* cubic mercury sulfide HgS in #216, on the lattice of HgSe: WC calculated band gap 0.00 eV [measured: HgS (F-43m): optical gap 0.54 eV (film, absorption edge from transmission and reflection)]
* hexagonal aluminum indium nitride AlIn5N6 in #187: DFT (LDA) calculated band gap 0.00 eV
* cubic perovskite AgTaO3, +4.5% biaxial strain in the (001) plane: GLLB-SC calculated band gap 3.17 eV
* orthorhombic potassium lanthanum titanium oxide KLaTi2O6 in #38: LAK calculated band gap 2.68 eV
* cubic CuCd intermetallic in #221: DFT (r2SCAN) calculated band gap 0.00 eV
* CrMoN2 in Cm: HSE03 calculated band gap 0.00 eV
* orthorhombic tantalum vanadium nitride TaVN2 in #44: revPBE calculated band gap 0.00 eV
* trigonal ruthenium platinum nickel silicide RuPt2Ni2Si4 in #156: RPBE calculated band gap 0.00 eV
* magnesium oxide MgO: PBE0 calculated band gap 6.96 eV [measured: band gap 7.8 eV (rock-salt, approximate)]
* rhombohedral magnesium zinc sulfide MgZn4S5 in #160, +2% biaxial strain in the (0001) plane: DFT (LDA) calculated band gap 2.00 eV
* trigonal Ge3SiC2 in #156, at 0.5 GPa: SCAN calculated band gap 0.00 eV
* tungsten molybdenum telluride W3MoTe8, sheet: PW91 calculated band gap 1.05 eV
* orthorhombic tantalum oxide Ta2O5 in #59: WC calculated band gap 2.23 eV [measured: Ta2O5 (phase not stated): band gap 3.9 eV]
* trigonal magnesium zinc oxide Mg3Zn5O8 in #156, P3m1 order with 25% unlike pairs: HSE03 calculated band gap 2.79 eV
* cuprite (Cu2O), +3% uniaxial strain along [110]: SCAN calculated band gap 0.76 eV [measured: unstrained Cu2O (cuprite, Pn-3m): band gap 2.17 eV]
* rhombohedral In2PAs in #160: HSEsol calculated band gap 0.67 eV